r²SCAN+D4 gives orthorhombic BPS4 (space group I222) a net magnetization of 0.00 Bohr magnetons per atom. optB86b-vdW gives orthorhombic CNCl (space group Pmmn) a volume of 19.6 A^3/atom. As measured, it has a volume of 21.63 Å³/atom (diffraction). r2SCAN gives cubic PbP (space group Fm-3m) a ρ of 8.24 g/cc, a cohesive energy of 2.98 eV/atom and an electronic DOS g(EF) of 0.352 per eV per atom. r2SCAN predicts that Mg3Zn (space group P63/mmc) has a net magnetization of 0.00 Bohr magnetons per atom. PBEsol predicts that tetragonal ordered Zr0.5Ti0.5N (space group P4/mmm) has a net magnetization of 0.00 Bohr magnetons per atom. r2SCAN gives hexagonal Ti3Fe3BP2 (space group P-62m) a largest local moment of 1.88 μB, a spontaneous magnetization of 0.15 T, a magnitude of the spin polarisation P at the Fermi energy of 20 % and an energy gain of the FM state over the most stable alternative spin configuration of -92 meV per magnetic atom. r²SCAN+rVV10 predicts that trigonal PtP2H2 (space group P-3m1) has a ρ of 6.37 g/cc and a cohesive energy of 3.80 eV/atom. r2SCAN gives FeAs2 (space group Pnnm) a volume of 15.0 A^3/atom. When it is measured, the volume is 15.24 Å³/atom (diffraction). r2SCAN predicts that tetragonal K3VO4 (space group I-42m) has a ρ of 2.60 g/cc, a signed distance to the hull of all other phases (positive above) of 57 meV atom⁻¹ and a cohesive energy of 4.64 eV/atom. r2SCAN gives Cs2WO4 (space group P-3m1) a volume of 24.0 A^3/atom. HSE06 predicts that cubic NaTl2InF6 (space group Fm-3m) has a calculated band gap of 5.60 eV. r2SCAN gives trigonal TaSeS (space group P3m1) a width of the energy window where the principal components of Re ε differ in sign of 0.28 eV, a chroma √(a*² + b*²) of 25, a lightness in CIE L*a*b* colour space of 70, an a* (redness/greenness) of 4, a yellowness (b*) of 25 and a smallest principal plasma frequency ħω_p of 2.53 eV. r2SCAN predicts that half-Heusler HfCoSb (space group F-43m) has a ρ of 10.93 g/cc, a signed distance to the hull of all other phases (positive above) of -257 meV atom⁻¹ and a cohesive energy of 5.25 eV/atom. r2SCAN predicts that cubic Li6CaBr8 (space group Fm-3m) (remark: without LO-TO splitting) has a top zone-centre optical mode of 341 1/cm. r2SCAN predicts that tetragonal ZrNi2Al5 (space group I4/mmm) has an electron-phonon resistivity at 300 K of 14.0 μΩ·cm. PBEsol, quasi-harmonic to first order predicts that HoCoIn5 (space group P4/mmm) has an orientationally averaged linear TEC α at T = 300 K (GGA-PBEsol) of 14.9 ×10⁻⁶ K⁻¹, a DFT-PBEsol average linear TEC in the range 300–1000 K of 15.4 ×10⁻⁶ K⁻¹, a mode-averaged Grüneisen parameter at 300 K calculated with the PBEsol functional of 1.82 and an αV BT (300 K, PBEsol) of 3.47 MPa/K. r2SCAN gives chalcopyrite LiInTe2 a ρ of 4.69 g/cc, a signed distance to the hull of all other phases (positive above) of -39 meV atom⁻¹ and a cohesive energy of 2.91 eV/atom. Experiment gives it a density of 4.87 g/cm³ (tetragonal). r2SCAN gives trigonal Li4H3F (space group P3m1) a piezoelectric d coefficient for hydrostatic loading of 12.4 pC/N, a minimum principal piezoelectric strain coefficient for a field along the polar axis of -24.3 pC/N, a largest shear component of the piezoelectric tensor dij of 67.5 pC/N and a maximum thickness-shear electromechanical coupling coefficient k² of 42.5 %. r²SCAN+rVV10 predicts that tetragonal TlHCl2 (space group I4/mcm) has a maximum n⁷p²/(ρv) for Brillouin scattering of 694.6 10⁻⁹ m² s/kg, a pressure coefficient of the mean refractive index of 44.17 10⁻³ per GPa, a maximum stress-optic constant C of 21.23 per TPa and a maximum acousto-optical figure of merit n⁶p²/(ρv³) for longitudinal sound waves of 86.3 10⁻¹⁵ s³/kg. an independent-particle absorption spectrum (r²SCAN, shifted to HSE06's gap) predicts that BeWO4 (space group I41/amd) has an ion-clamped dielectric constant within the independent-particle approximation (IPA) of 5.77, a zero-frequency birefringence at the independent-particle level of 0.076, a n(0) (IPA) of 2.40, a refractive-index anisotropy Δn at 589 nm (when below the direct energy gap) of 0.105, a refractive index at 589 nm (for photon energies below the direct gap) of 2.50 and a difference in optical absorption threshold between polarizations of 0.09 eV. r2SCAN gives orthorhombic SiSeS (space group I212121) a ρ of 3.15 g/cc, a signed distance to the hull of all other phases (positive above) of 21 meV atom⁻¹ and a cohesive energy of 4.00 eV/atom. When SiSeS (phase not stated) is measured, the density is 2.63 g/cm³ (orthorhombic, shock-synthesised). r²SCAN+rVV10 predicts that orthorhombic K2BeF4 (space group Pnma) has a wavenumber of the lowest optical phonon at the Γ point of 60 1/cm and a highest phonon frequency at Γ with the non-analytical term correction of 911 1/cm. r2SCAN gives trigonal Li4IrH3 (space group P-3m1) a volume of 9.0 A^3/atom. r2SCAN predicts that cubic Ac2IrHg (space group Fm-3m) has a ρ of 12.28 g/cc, a signed distance to the hull of all other phases (positive above) of 191 meV atom⁻¹, a cohesive energy of 4.15 eV/atom and an electronic DOS g(EF) of 0.62 per eV per atom.